Calculated properties

When MoLiP2O7 [#4] is calculated with r2SCAN+U, the calculated band gap is 4.26 eV.

When the (102) facet of cerium palladium platinum germanide (CePdPtGe2) [#129] is calculated with r²SCAN, the surface formation energy is 1.27 J m-2.

We ran PBEsol+DMFT at 600 K, paramagnetic on cobalt borate phosphate [#8] and found that its largest DMFT instantaneous on-site magnetic moment (z component) is 2.92 Bohr magnetons, its largest long-lived local moment of the paramagnet along a single axis from dynamical mean-field theory is 2.90 Bohr magnetons and its DMFT band gap in the paramagnetic phase is 4.54 eV.

We ran the RPA on formation and cohesion (on r2SCAN's orbitals) on aluminum titanium nitride (AlTiN2) [#123] (remark: from hcp Ti) and found that its energy of formation from the elements within the RPA is -1.43 eV per atom.

We ran r²SCAN on TiYO3F [#12] and found that its bulk modulus B0 is 93 GPa.

We ran r²SCAN on scandium copper silicide (ScCu2Si2) [#139] and found that its ρ_calc is 5.23 g/cc, its decomposition energy ΔEd (compound minus competing phases) is -35 meV per atom, its cohesive energy of the solid is 4.76 eV per atom and its total DOS at the Fermi energy is 0.20 per eV per atom.

We ran r²SCAN on the Mn-Al compound Mn5Al [#65] and found that its bulk modulus B0 is 74 GPa.

When distrontium rhodate [#139] (element: O, hole: whole) is calculated with r2SCAN, with a whole hole, the absorption cross-section at the first O K-edge peak with a full core hole is 0.453 Mb.

When hafnium zirconium nitride (HfZrN) [#156] is calculated with r²SCAN, the E_form is -1.35 eV per atom.

We ran HSE on Cu2ZnSiTeS3 [P1] and found that its calculated band gap is 2.32 eV.

When the (001) surface of Li2MnH4 [Cmmm] is calculated with r²SCAN, the surface formation energy is 0.63 J m-2.

When lithium hexafluorostannate [#162] is calculated with r2SCAN+rVV10, the mean atomic volume is 10.4 Å³/atom.

We ran r2SCAN+rVV10 on calcium cadmium oxide (CaCd2O3) [#44] and found that its magnetic moment per atom is 0.00 μB/atom.

We ran r²SCAN on the (101) surface of Fe5B6 [Cmmm] and found that its work function φ is 5.05 eV.

When InAgTeSe [#24] is calculated with HSE, the calculated Eg^dir is 0.95 eV and the calculated Eg^SOC is 0.77 eV.

We ran r²SCAN on monoclinic Cr5Te8 [#12] and found that its maximum on-site magnetic moment is 3.30 Bohr magnetons, its μ0M is 0.50 T, its spin polarization ratio at the Fermi energy (absolute value) is 49 % and its energy of the lowest non-ferromagnetic order relative to the ferromagnetic state is 20 meV per magnetic atom. In the lab, CrTe1.6 (alloy, C2/m) shows a saturation moment per atom of 0.9231 μB (saturation magnetization).

We ran GGA-PBEsol on Hf4CN3 [#166] and found that its rigidity modulus is 179 GPa and its modulus of elasticity is 441 GPa.

When the (101) surface of ZnIn2Te4 [I-4] is calculated with r2SCAN+rVV10, the surface formation energy is 0.47 J m-2.

We ran r²SCAN on the (110) facet of Cr2CdSeS3 [#44] (remark: may be polar) and found that its surface formation energy is 0.79 J m-2.

When calcium lanthanum sulphide [#122] is calculated with HSE, the calculated Eg^dir is 3.07 eV, the ρ_calc is 4.53 g/cc and the decomposition energy ΔEd (compound minus competing phases) is 14 meV per atom. In the lab, CaLa2S4 (I-43d) shows a density of 4.524 g/cm³. In the lab, CaLa2S4 (Th3P4 type, I-43d) shows a band gap of 2.7 eV (powder).

When SrLi2SiSe4 [#121] is calculated with HSE, the calculated band gap is 2.84 eV.

When AgVO5Te [#57] is calculated with r2SCAN+U, the mean atomic volume is 14.0 Å³/atom.

When hafnium molybdenum carbide (Hf4MoC4) [#87] is calculated with r²SCAN, the rigidity modulus is 155 GPa and the modulus of elasticity is 377 GPa.

We ran r²SCAN on the Mn-Fe-Al compound Mn2FeAl3 [#123] and found that its magnetic moment per atom is 0.50 μB/atom.